DFT results

* PtAgCu2 (P4/mmm): PBE (remark: without LO-TO splitting) top optical phonon 231 cm⁻¹
* TiPtSi (Pnma), -4.5% biaxial strain in the (001) plane: PBEsol lattice constant a 6.016 Å, lattice constant b 3.610 Å, lattice constant c 7.610 Å, density 10.89 g/cm³, mean distance to the nearest neighbour 2.438 Å, shortest distance from Pt to its first shell of neighbours 2.393 Å [observed: TiPtSi (Pnma): a = 6.336, b = 3.802, c = 7.337 Å (powder XRD, on the paper's own axes)]
* Cd3ZnSe2Te2 (P3m1): r2SCAN calculated smallest direct gap 0.528 eV
* VNiP (F-43m), +3.6% shear strain between [001] and [110]: PBEsol density of states within about 0.2 eV of the Fermi level 0.872 states/eV per atom, mean Fermi velocity 1.810 10⁵ m/s, spin polarisation near the Fermi level 56.91 %, largest spin moment on one atom 1.303 μB, energy relative to the unstrained cell 2.341 meV/atom, shear stress 1.640 GPa
* pyrochlore Cd2Ta2O7, +1.5% biaxial strain in the (110) plane: PBEsol energy relative to the unstrained cell 5.166 meV/atom, mean in-plane stress, positive in tension 4.522 GPa
* Li2NbBiO6 (R-3): PBE lattice constant a 5.267 Å, lattice constant c 14.48 Å, density 5.896 g/cm³, mean distance to the nearest neighbour 1.985 Å, shortest distance from O to its first shell of neighbours 1.964 Å, longest distance from O to its first shell of neighbours 2.141 Å
* hexagonal La2O2S (P-3m1): MACE-MPA-0 (machine-learned potential) volume 19.9 Å³ per atom [observed: volume 19.70 Å³/atom (diffraction)]
* ordered Sn0.5Ge0.5 (P63mc), at 6 GPa: PW91 (remark: doubtful: it includes the strain energy of another functional's geometry) enthalpy relative to the zinc blende structure 14.99 meV/atom
* HfMoO5 (C2/m): r2SCAN calculated smallest direct gap 2.372 eV
* Ga2Al2SiO8 (Cm), +1.5% biaxial strain in the (001) plane, other dimensions held: r2SCAN mean distance to the nearest neighbour 1.805 Å, shortest distance from Ga to its first shell of neighbours 1.824 Å, longest distance from Ga to its first shell of neighbours 2.182 Å
* wurtzite InSb (P63mc): LDA volume 33.1 Å³ per atom [observed: InSb (F-43m): volume 33.85 Å³/atom (diffraction)]
* Hf9Mn4As (P63/mmc): PBE lattice constant a 8.469 Å, lattice constant c 8.356 Å